Calculated properties

- Ti6MoFe [I4/mmm], Ta substituting for Mo, 1 in 4: r2SCAN+SOC mean density of states in a window of roughly ±0.4 eV centred on E_F 1.359 states/eV per atom
- Au3Sn2Sb2 [C2/m], (110) surface, 8.1 Å film: DFT-HSE06 WF 4.39 eV
- BaCa3Mg4Bi8 [I4mm]: optPBE-vdW excess enthalpy over a mechanical mixture of P4/nmm BaMgBi2 and P4/nmm CaMgBi2 8.967 meV per atom
- ZrPbO4 [I41/a]: sX-LDA calculated minimum direct energy gap 2.969 eV
- CaPdGa2Ge [I4mm]: DFT-r2SCAN V/N 19.1 Å^3/atom
- LaZnGa3 [P-1], neutral La antisite on the Zn site, 30-site supercell: DFT-PBEsol mean density of states in a window of roughly ±0.4 eV centred on E_F 0.350 states/eV per atom
- (1 0 0) CoVO4 surface [C2/m], film 11.0 angstroms in thickness: DFT-PBEsol ionization potential (IP) 7.54 eV
- SnGe2Si9 [Cm], Ga at the Sn position, substituted fraction x = 1/4: r2SCAN+rVV10 calculated largest gap near E_F 0.350 eV, calculated E_LUMO − E_HOMO 0.000 eV
- GeTe, neutral Ge antisite on the Te site in a sheet, tellurium-rich, 32 atoms/cell: SOGGA (remark: doubtful: it includes the strain energy of another functional's geometry) formation enthalpy 1.28 eV
- Mg9InGa2 [P4/mmm], Ge substituting for Ga, 12.5% Ge: DFT-r2SCAN mean density of states in a window of roughly ±0.4 eV centred on E_F 0.372 states/eV per atom
- (1 0 0) ordered PbSe0.5Te0.5 surface [Pmn21], film 9.1 angstroms in thickness: DFT-HSE06 calculated band-gap energy 1.33 eV [experiment: bulk PbSe0.5Te0.5 (alloy, Fm-3m): band gap 0.3 eV (300 K, optical gap)]
- Ag2CdSnS2Se2 [Fmm2], Zn substituting for Ag, 12.5% Zn: DFT-HSE06 (remark: doubtful) calculated largest gap near E_F 0.715 eV
- (1 0 0) MgPtIn4 surface [I4/mcm], film 3.4 angstroms in thickness: DFT-r2SCAN (remark: doubtful: it includes the strain energy of another functional's geometry) E_surf 0.71 J/m2
- NbMoS2Se2 [Cm], 2D slab, 1L nanosheet: HSE06+D3(BJ) (remark: doubtful) WF 5.73 eV
- Ga8N2As3PSb2 [C2]: PET-MAD-S 1.6 (machine-learned potential) ΔH_f -0.29 eV atom⁻¹
- (1 0 0) Mg2Cd3STe4 surface [Imm2], film 6.7 angstroms in thickness: SevenNet-0 (machine-learned potential) E_surf 0.25 J/m2
- KPbIrH6 [P3m1], neutral vacancy on the Pb sublattice, 72-site supercell: DFT-r2SCAN calculated largest gap near E_F 1.730 eV, calculated E_LUMO − E_HOMO 0.000 eV
- (0 0 1) Ba2Mg2ScBi4 surface [C2/m], film 21.6 angstroms in thickness: DFT-PBEsol mean density of states in a window of roughly ±0.2 eV centred on E_F 0.253 states/eV per atom
- HfV2O6 [C2/m]: HISS conduction-band effective mass 1.85 m_0
- MgAl11N8As4 [Cm], pair in the close arrangement: DFT-HSE06 (remark: doubtful: it includes the strain energy of another functional's geometry) pair binding energy (negative = bound) 1.016 eV
- Co2AuTe4 [I41/amd], neutral O interstitial, 28-atom cell: DFT-PBEsol mean density of states in a window of roughly ±0.4 eV centred on E_F 0.419 states/eV per atom
- (1 1 0) CuGa2AsSe2 surface [Cmc21], film 11.9 angstroms in thickness: SG4 calculated band-gap energy 0.64 eV
- CuBiS2 [R-3m]: DFT-PBEsol V/N 26.7 Å^3/atom [experiment: CuBiS2 (Pnma): volume 21.85 Å³/atom (diffraction)]
- BaLaPd2As2 [P-3m1], neutral vacancy on the La sublattice, pure-element reservoirs, 24-atom supercell: DFT-HSE06 (remark: doubtful: it includes the strain energy of another functional's geometry) formation enthalpy 6.24 eV
- ordered Hf0.8Zr0.2S2 [C2/m]: HSE06+D3(BJ) (remark: doubtful: it includes the strain energy of another functional's geometry) ΔH_f -1.86 eV atom⁻¹
- BeZn2STe2 [P63mc]: DFT-HSE06 conduction-band effective mass 0.20 m_0
- BaSr2CaZr2Ti2O12 [R3m]: LC-ωPBE calculated band-gap energy 9.47 eV
- AlHfNbO6 [P42nm], neutral vacancy on the Nb sublattice, 36-site supercell: DFT-r2SCAN total spin moment per cell 5 μB, maximum site-projected spin moment 1.071 μB
- BeCd3Te4 [P-43m]: PET-MAD-S 1.6 (machine-learned potential) Voigt–Reuss–Hill shear modulus 17.65 GPa, E_VRH 46.51 GPa, elastic stiffness constant C11 57.79 GPa, elastic stiffness constant C12 34.75 GPa, elastic stiffness constant C44 23.50 GPa, Poisson's ratio (Voigt–Reuss–Hill average) 0.317
- Y4SbBi3 [P2/c]: DFT (LDA) (remark: doubtful) mean density of states in a window of roughly ±0.4 eV centred on E_F 0.152 states/eV per atom
- Rb2TeCl4I2 [I4/m]: PET-MAD-S 1.6 (machine-learned potential) V/N 36.2 Å^3/atom
- ZrCoGa2 [Cmcm], neutral N interstitial defect, pure-element reservoirs, 32-atom supercell: DFT-PBEsol formation enthalpy 0.09 eV